{"compound": "(111) cubic Na2S surface", "system": "11.3 Å thick", "method": "LAK", "calculated energy band gap [eV]": 3.0}
{"compound": "LiInO2", "space_group": "I41/amd", "system": "(110) surface, 9.2 Å film", "expt.": "LiInO2 (I41/amd): optical gap 4.0 eV (from a Tauc plot, at an unstated temperature, by diffuse reflectance, on a powder)", "method": "GGA-PBEsol", "calculated energy band gap [eV]": 1.7}
{"compound": "2H-GeC", "method": "HSE06@PBE", "calculated energy band gap [eV]": 3.2}
{"compound": "zinc-blende GaN", "space_group": "F-43m", "expt.": "band gap 3.3 eV (zincblende, 0 K)", "method": "HSE06@PBE", "calculated energy band gap [eV]": 2.7}